How well do first-principles methods describe Y2CoIn8 (P4/mmm)?

Band gap
- experiment: 0 eV (a metal, no gap)
- calculated, r²SCAN+rVV10: 0.00 eV
- calculated, r2SCAN meta-GGA: 0.00 eV
- calculated, DFT (PBE): 0.00 eV
- calculated, rVV10: 0.00 eV
- calculated, DFT-LDA: 0.00 eV
- calculated, DFT (PBEsol): 0.00 eV
- calculated, GAM: 0.00 eV